formula  space group  functional  remark  net magnetic moment μ [μB per atom]  experiment
mercuric bromoiodide (HgIBr)  P2_1, #4  r2SCAN+D4  -  0.0  -
rokühnite (FeCl2·2H2O)  -  r2SCAN+rVV10  -  0.0  saturation moment per atom = 0.4722 μB (in a saturating field, 4 K, static-field magnetization)
nickelous oxide (NiO)  P6_3/mmc, #194  r2SCAN+U  -  0.0  -
CuMnF4  I4/mcm, #140  DFT-PBE  -  0.7  -
AgHTeO3  P2_1, #4  r2SCANh  -  0.0  -
NiCuZn2  I4/mmm, #139  DFT-r2SCAN  -  0.0  -
CsP2O4N  Pmn2_1, #31  DFT-r2SCAN  -  0.0  -
Ar2LaInF6  Fm-3m, #225  DFT-HSE06  -  0.0  -
Na4TlI3Br2  C2/m, #12  r2SCAN+rVV10  -  0.0  -
ScVH4  P63/mmc  DFT-r2SCAN  -  0.2  -
Li4MnF8  P2  r2SCAN+U  the magnetic order is undecided  0.2  -
Cs2TlFeF6  Fm-3m  r2SCAN+rVV10  -  0.0  -
BeSO4·4H2O  I-4c2, #120  r2SCAN+rVV10  -  0.0  -
Li2CaBeN2  R-3m, #166  DFT-r2SCAN  -  0.0  -
HoPd3Au3Hg  R-3m  vdW-DF3-opt2  4f moments left out  0.0  -
Co2Ge3S3  R-3, #148  DFT-PBE  -  0.0  -
LuNiB4  Cmmm  DFT-PBE  -  0.0  -
Fe4O(BO3)3  P1  r2SCAN+U  -  0.1  -
LaNiAsN  P4/nmm, #129  DFT-r2SCAN  the magnetic order is undecided  0.1  -
WTeO6  R-3, #148  DFT-r2SCAN  -  0.0  -
CrFeSi2  P2_1, #4  DFT-r2SCAN  the magnetic order is undecided  0.0  -
In2ZrF6  P-3m1, #164  DFT-r2SCAN  -  0.0  -
Ba2As  P-3m1, #164  r2SCAN+rVV10  -  0.0  -
Ca2Pt  Pnnm, #58  DFT-PBE  -  0.0  -
EuHfO3  Pm-3m  DFT-PBE  -  1.4  -
cubic perovskite KZnF3  Pm-3m  DFT-PBE  -  0.0  -
K2Li4Te3  P4/nmm, #129  DFT-r2SCAN  -  0.0  -
Os7Ir2Cu  P-6m2, #187  DFT-PBE  -  0.0  -
Sr2NbMoO6  P2_1/c, #14  r2SCAN+rVV10  -  0.0  -
EuTeS3  P2_1/m, #11  r2SCAN+D3  -  1.4  -
CeHgF6  Pmn2_1, #31  DFT-r2SCAN  -  0.0  -
LiLaPtSn  P6_3mc, #186  DFT-PBE  -  0.0  -